DFT results

monoclinic Sc₃GaAl₂N₆ (Pm, no. 6); DD-RSH-CAM+SOC; theoretical widest gap near the Fermi level: 2.467 eV; theoretical gap between filled and empty levels: 2.467 eV
trigonal NaLiZnO₂ (P3m1, no. 156); optB88-vdW; theoretical widest gap near the Fermi level: 1.801 eV; theoretical gap between filled and empty levels: 1.801 eV
monoclinic Ga₃Al₁₁ZnP₆As₉ (Cm, no. 8); r2SCAN+rVV10; theoretical widest gap near the Fermi level: 1.720 eV; theoretical gap between filled and empty levels: 0.000 eV
monoclinic strontium yttrium tantalate (P2₁/c, no. 14), Hf_Ta defect, site fraction 1/4; r²SCAN; theoretical widest gap near the Fermi level: 4.436 eV; theoretical gap between filled and empty levels: 0.000 eV; vs experimental value: undoped Sr2YTaO6 (P21/c): band gap 4.7 eV (powder, diffuse reflectance)